Computed values

SrPdAs [#194] / r²SCAN / volume: 23.7 Å³/atom
KAg2BiS3 [P-1] / r2SCAN+rVV10 / volume: 24.6 Å³/atom
zinc-blende CdTe [F-43m] / r2SCAN+rVV10 / volume: 34.8 Å³/atom [measured: volume = 34.01 Å³/atom (diffraction)]
HgThN [#129] / r²SCAN / volume: 22.3 Å³/atom